crystal & symmetry & case & method & remark & result & observed \\
\hline
monoclinic Ru$_{3}$Cu$_{4}$Al$_{3}$ & Pm & under 10 GPa & DFT (r2SCAN) & - & density of states N(E) averaged over approximately E$_{F}$ ± 0.2 eV 0.490 states/eV per atom & - \\
trigonal LaYTi$_{2}$O$_{6}$ & P-3m1 & - & DFT (LDA) & - & enthalpy of formation -3.53 eV/atom & - \\
rhombohedral GaInO$_{3}$ & R3c & ε$_{biax}$ = +1.5% in the (0001) plane & HSE06@PBE & - & theoretical E$_{g}$^dir 2.832 eV & unstrained GaInO3 (β-Ga2O3 type, C2/m): band gap = 3.3 eV (approximate) \\
K2LiVS4 & Fddd & +2% biaxial strain in the (001) plane, other dimensions held & r2SCAN+rVV10 & - & hole effective mass (harmonic mean over directions) 1.809 m_e & - \\
monoclinic CdMnS$_{2}$ & Cm & same cell size and shape as CdZnS$_{2}$ & mBJ & - & magnetic moment 1.25 μ_B/atom & - \\
trigonal Ge$_{11}$C & P3m1 & ε$_{biax}$ = -0.8% in the (0001) plane & PET-OMat-S (machine-learned potential) & - & mean atomic volume 21.7 A^3/atom & - \\
L12 Fe$_{3}$Pd & Pm-3m & in the ferromagnetic phase & DFT (PBE) & - & mean atomic volume 13.0 A^3/atom & Fe3Pd (Pm-3m): volume = 13.91 Å³/atom (diffraction) \\
monoclinic ordered Sn$_{0.75}$Ge$_{0.25}$O & C2/m & [001] axis strained uniaxially by +3% & DFT (PBEsol) & doubtful: the gap is so narrow that the bands may be inverted & hole effective mass (harmonic mean over directions) 2.163 m_e & - \\
rhombohedral GaAlS$_{3}$ & R32 & - & DFT (LDA) & without LO-TO splitting & top zone-centre optical mode 404 cm^-1 & - \\
MgHg5Se3Te3 & P3m1 & - & PET-OMat-S (machine-learned potential) & - & bulk modulus K 36 GPa & - \\
monoclinic PtNiGeSi & P2$_{1}$/m & - & RPBE & - & density of states N(E) averaged over approximately E$_{F}$ ± 0.2 eV 0.369 states/eV per atom & - \\
hexagonal V$_{2}$WMoS$_{8}$ & P-6m2 & - & PBE+D3(BJ) & - & density of states N(E) averaged over approximately E$_{F}$ ± 0.4 eV 0.294 states/eV per atom; spin polarization near E$_{F}$ -19.49 %; max. atomic spin moment m$_{s}$ 0.699 Bohr magnetons & - \\
trigonal Au$_{5}$Cu$_{3}$Sn$_{8}$ & P-3m1 & - & DFT (PBE) & - & enthalpy of formation -0.09 eV/atom & - \\
rhombohedral Hf$_{2}$Nb$_{3}$N$_{5}$ & R-3m & - & DFT (r2SCAN) & - & density of states N(E) averaged over approximately E$_{F}$ ± 0.2 eV 0.387 states/eV per atom & - \\
orthorhombic Sr$_{2}$SbNbO$_{6}$ & Pmm2 & - & MACE-MPA-0 (machine-learned potential) & doubtful: it includes the strain energy of another functional's geometry & enthalpy of formation -2.50 eV/atom & - \\
tetragonal SnHfO$_{2}$S & P4/mmm & - & HSE06@PBE & - & theoretical E$_{g}$^dir 1.253 eV & - \\